Computed values

Formula & Symmetry & Case & Functional & Remark & Result & expt. \\
\hline
orthorhombic Sb₃Al₃P₅As & Pmm2 & at the lattice parameters of Ga₃Al₃P₅As & PBE & - & mean nearest-neighbour distance 2.369 Å; avg. NN distance at the Sb site (4 neighbors) 2.598 Å & - \\
orthorhombic ordered Si₀.₅Sn₀.₅ & Pmma & - & vdW-DF-C09 & - & mean atomic volume 27 Å³/atom & - \\
monoclinic Ba₂PbGeF₁₂ & C2/m & - & LDA & doubtful: it includes the strain energy of another functional's geometry & ΔHf -3.1 eV atom⁻¹ & - \\
rhombohedral Hf₂Zr₂N₃ & R3m & biaxially strained by +1.6% in the (0001) plane, cell otherwise fixed & r²SCAN+rVV10 & - & density of electronic states g(E) within roughly 0.2 eV on either side of the Fermi level 0.622 states/eV per atom & - \\
orthorhombic VTiSi₂ & Cmmm & - & PBE & - & computed Eg 0.0 eV & - \\
pyrochlore Lu2Zr2O7 & Fd-3m & - & PBEsol & - & bulk elastic modulus 179 GPa & - \\
orthorhombic InGaAl₂SbAs₃ & Amm2 & - & PBEsol & - & wavenumber of the lowest-lying optical phonon at the Brillouin zone centre (negative if imaginary) -71.72 1/cm & - \\
willemite-II Si₃N₄ & I-43d & biaxially strained by -3% in the (110) plane & PBEsol & - & average electron effective mass 0.57 m0 & Si3N4 (amorphous): electron mass = 0.5 m_e (film, approximate value) \\
tetragonal Ba₂BiTaO₆ & I4/m & +2.4% strain along [001], no Poisson relaxation & r2SCAN & - & energy difference ΔE with respect to the unstrained lattice 7.259 meV per atom; longitudinal stress in uniaxial tension (+) or compression (−) 5.870 GPa & - \\
trigonal TaPtS₂Se₂ & P-3m1 & biaxially strained by -1% in the (0001) plane & MS2 & - & density of electronic states g(E) within roughly 0.2 eV on either side of the Fermi level 0.309 states/eV per atom & - \\
tetragonal PbSiGe₂ & P-4m2 & ordered variant in P-4m2 & optB88-vdW & - & density of electronic states g(E) within roughly 0.4 eV on either side of the Fermi level 0.133 states/eV per atom & - \\
HfNbNi2 & P4/mmm & - & PET-OMat-S (machine-learned potential) & - & mean atomic volume 15 Å³/atom & - \\
orthorhombic In₂AlSb₃ & Imm2 & - & LAK & - & computed direct band gap 0.980 eV & - \\
Sc2AsPO8 & I-4m2 & +3% uniaxial strain along [100], other dimensions held & PBE & - & hole effective mass (harmonic mean over directions) 3.227 m0; energy difference ΔE with respect to the unstrained lattice 6.139 meV per atom; longitudinal stress in uniaxial tension (+) or compression (−) 5.588 GPa & - \\
smithsonite (ZnCO3) & R-3c & -0.8% biaxial strain in the (0001) plane & PBEsol & - & computed Eg 3.6 eV & - \\
trigonal ordered Mg₀.₅Zn₀.₅O & P3m1 & biaxially strained by +2% in the (0001) plane & PET-MAD-S 1.6 (machine-learned potential) & - & energy difference ΔE with respect to the unstrained lattice 5.308 meV per atom; average in-plane normal stress (+ tensile, − compressive) 3.366 GPa & - \\
hexagonal CaZrCo₁₀ & P6/mmm & - & r2SCAN & - & computed Eg 0.0 eV & - \\
hexagonal Sc₆NiTe₂ & P-62m & - & PBE & - & density of electronic states g(E) within roughly 0.2 eV on either side of the Fermi level 1.264 states/eV per atom & - \\
zinc-blende CdS & F-43m & - & Stillinger-Weber (force field) & - & mean atomic volume 25 Å³/atom & volume = 24.81 Å³/atom (diffraction) \\
cubic PdAuAgIn & F-43m & biaxially strained by -1.5% in the (111) plane & LDA (VWN) & - & density of electronic states g(E) within roughly 0.2 eV on either side of the Fermi level 0.308 states/eV per atom; mean carrier speed at the Fermi energy 11.83 10⁵ m/s & - \\
Ta3W3N4 & P4mm & -0.5% uniaxial strain along [110] & PBEsol & - & mean atomic volume 11 Å³/atom & - \\
ZrSnS4 & - & sheet, +1% uniaxial strain in its plane, at right angles to a shortest lattice vector & PBE & - & ionization potential 6.6 eV & - \\
orthorhombic KAlF₄ & Cmmm & - & MS2 & doubtful & hole effective mass (harmonic mean over directions) 2.707 m0 & - \\
tetragonal PtAl & P4/mmm & - & PBEsol & - & mean atomic volume 14 Å³/atom & - \\
wurtzite GaN & P63mc & +5.4% shear strain between [0001] and [11-20] & GFN1-xTB (tight binding) & - & energy difference ΔE with respect to the unstrained lattice 4.966 meV per atom; σ_shear 2.264 GPa & - \\
C49 TiSi₂ & - & [010] axis strained uniaxially by +1.5% & PBEsol & - & density of electronic states g(E) within roughly 0.2 eV on either side of the Fermi level 0.263 states/eV per atom; energy difference ΔE with respect to the unstrained lattice 1.627 meV per atom; longitudinal stress in uniaxial tension (+) or compression (−) 2.721 GPa & - \\
orthorhombic Ag₁₂Sn₃Sb & Pmm2 & - & PET-OMat-S (machine-learned potential) & without LO-TO splitting & highest Γ-point phonon frequency 137 1/cm & - \\
cubic InN & - & - & MACE-MPA-0 (machine-learned potential) & - & shear modulus (VRH average) 46.88 GPa; Young's modulus E in the Hill approximation 123.4 GPa; energy difference ΔE with respect to the wurtzite phase 24.16 meV per atom; Poisson's ratio (Voigt–Reuss–Hill average) 0.316; hardness (Vickers, empirical estimate) 7.079 GPa; polycrystalline longitudinal sound velocity 5.138 km s⁻¹ & InN (wurtzite, P63mc): Knoop hardness = 1140 kgf/mm² \\
CoAl3 & Pm-3m & -1.2% uniaxial strain along [111] & PBEsol & without LO-TO splitting & highest Γ-point phonon frequency 418 1/cm & - \\
orthorhombic PbSnO₃ & Amm2 & biaxially strained by +2.25% in the (010) plane & PBE & - & mean atomic volume 15 Å³/atom & unstrained PbSnO3 (Fd-3m): volume = 15.39 Å³/atom (diffraction) \\
TlScS2 & P63/mmc & +2% biaxial strain in the (0001) plane, other dimensions held & RPBE & - & computed direct band gap 1.736 eV & - \\
tetragonal ZnIn₂Se₄ & I-4 & - & HSE06+D3(BJ) & - & computed direct band gap 1.921 eV & smallest direct gap = 1.82 eV (thiogallate, 300 K, optical) \\